Simulation summary

Ga3AlAsSb3 (Pmm2), -2.4% biaxial strain in the (100) plane | SevenNet-0 (machine-learned potential) (remark: without LO-TO splitting) | ω<sub>max</sub>(Γ) 298 1/cm
HgTiHf (P4/nmm), lattice fixed to that of HfTiAg | r²SCAN (remark: without LO-TO splitting) | ω<sub>max</sub>(Γ) 262 1/cm
La3AgN3 (P4/mmm) | r²SCAN+SOC | N(E) within ~0.2 eV of E<sub>F</sub> 0.300 states/eV per atom
Pb<sub>2</sub>Hg<sub>2</sub>MgS<sub>5</sub> (Imm2) | SCAN+rVV10 | calculated electronic band gap 0.97 eV
Mg<sub>5</sub>SrSb<sub>4</sub> (P-3m1) | PET-OMAD-S (machine-learned potential) | c<sub>44</sub> 21.21 GPa | VRH Poisson's ratio 0.286 | polycrystalline P-wave velocity 4.012 km s⁻¹ | polycrystalline shear wave velocity 2.195 km s⁻¹ | Debye temperature from elastic constants 241.1 K
hexagonal SnMn<sub>3</sub> | GGA-PBEsol | atomic volume 13.2 Å3/atom; vs experimental value: volume 15.77 Å³/atom (diffraction)
CdHg3S4 (P-43m), on the lattice of MgHg3S4 | GGA-PBEsol | lowest optical phonon frequency at Γ (imaginary shown as negative) 19.23 1/cm
GaLuK<sub>2</sub>O<sub>4</sub> (P2/m) | GGA-PBEsol | bulk modulus B<sub>0</sub> 102 GPa
RhNaCs<sub>2</sub>I<sub>4</sub>Br<sub>2</sub> (C2/m) | GGA-PBEsol (remark: doubtful) | hole effective mass m<sub>h</sub>* harmonically averaged over directions 1.207 mₑ
ZnGeO<sub>3</sub> (zinc metagermanate) (Amm2) | vdW-DF-cx | atomic volume 14.3 Å3/atom
Al3As2Sb (P3m1), -1% biaxial strain in the (0001) plane | HSE | calculated electronic band gap 1.23 eV
MgSeO<sub>4</sub> (magnesium selenate) (I-4) | MACE-MPA-0+D3(BJ) (machine-learned potential) | atomic volume 18.0 Å3/atom
CuTiZr (P4/nmm) | MACE-MPA-0 (machine-learned potential) | c<sub>44</sub> 52.59 GPa | VRH Poisson's ratio 0.334 | polycrystalline P-wave velocity 4.869 km s⁻¹ | polycrystalline shear wave velocity 2.431 km s⁻¹ | Debye temperature from elastic constants 313.1 K
MnPd2In (Fm-3m), at 2.5 GPa | HSE | atomic volume 16.2 Å3/atom
RbCsAsBr<sub>5</sub> (Imm2) | PET-OMat-S (machine-learned potential) | ΔE<sub>f</sub> -1.29 eV per atom
Bi<sub>2</sub>SnCdK<sub>2</sub> (P3m1), lattice fixed to that of K<sub>2</sub>PbSnBi<sub>2</sub> | GGA-PBEsol | N(E) within ~0.2 eV of E<sub>F</sub> 0.273 states/eV per atom
MgCN<sub>2</sub> (magnesium cyanamide) (R-3m), +3% [0001] uniaxial strain | GGA-PBEsol (remark: without LO-TO splitting) | ω<sub>max</sub>(Γ) 2118 1/cm
Ga<sub>2</sub>Ti<sub>6</sub>C (Fm-3m) | MACE-MPA-0 (machine-learned potential) | arithmetic mean of the Voigt and Reuss shear moduli 54.67 GPa | Hill-averaged Young's modulus 145.1 GPa | c<sub>11</sub> 170.1 GPa | c<sub>12</sub> 124.2 GPa | c<sub>44</sub> 96.50 GPa | VRH Poisson's ratio 0.327
In<sub>3</sub>NiLa (I-4m2) | DFT-LDA | N(E) within ~0.2 eV of E<sub>F</sub> 0.596 states/eV per atom
ordered Hf<sub>0.5</sub>Ti<sub>0.5</sub>Au (P4mm) | GGA-PBEsol | lowest optical phonon frequency at Γ (imaginary shown as negative) 100.1 1/cm
PtPdCd<sub>2</sub>H<sub>8</sub> (C2/m) | r²SCAN | ΔE<sub>f</sub> 0.05 eV per atom
zinc blende magnesium selenide (F-43m) | r²SCAN | arithmetic mean of the Voigt and Reuss shear moduli 17.96 GPa | Hill-averaged Young's modulus 48.16 GPa | c<sub>11</sub> 63.85 GPa | c<sub>12</sub> 43.72 GPa | c<sub>44</sub> 26.45 GPa | highest Gamma-point phonon wavenumber of the calculated cell 323.0 1/cm
Zn<sub>2</sub>AgHf (F-43m) | HSE (remark: without LO-TO splitting) | ω<sub>max</sub>(Γ) 171 1/cm
InCu<sub>2</sub>Rh (P4/mmm) | DFT-LDA | atomic volume 13.6 Å3/atom
NiTiGe (Pnma), +0.75% (001) biaxial strain | PET-OMat-S+D3(BJ) (machine-learned potential) | lowest optical phonon frequency at Γ (imaginary shown as negative) 104.0 1/cm
Mg2CuI6 (C2/m) | r²SCAN+rVV10 (remark: without LO-TO splitting) | ω<sub>max</sub>(Γ) 252 1/cm
ordered K<sub>0.5</sub>Rb<sub>0.5</sub>TlO (Cm), -0.8% (010) biaxial strain | r²SCAN | cell length a 13.26 Å | b-axis lattice constant 3.671 Å | lattice parameter c 6.286 Å | density 6.407 g/cc | average distance from each atom to its closest neighbor 2.465 Å | shortest Rb–neighbor distance in the first coordination shell 2.792 Å
WCaS<sub>4</sub> (I4<sub>1</sub>/a) | r²SCAN | atomic volume 24.4 Å3/atom
YPd3P (I4mm) | HSE | lowest optical phonon frequency at Γ (imaginary shown as negative) 104.5 1/cm
ZnHf<sub>2</sub>N (P6<sub>3</sub>/mmc) | AM05 | atomic volume 15.2 Å3/atom
NiHfSi<sub>2</sub> (Pmn2<sub>1</sub>) | r²SCAN+rVV10 | atomic volume 13.8 Å3/atom
HfBa<sub>2</sub>S<sub>2</sub>Se<sub>2</sub> (I4/mmm), -1.2% (001) biaxial strain | HSE | cell length a 4.900 Å | lattice parameter c 16.51 Å | density 5.656 g/cc | average distance from each atom to its closest neighbor 2.750 Å | shortest S–neighbor distance in the first coordination shell 2.450 Å | longest S–neighbour distance in the first coordination sphere 2.450 Å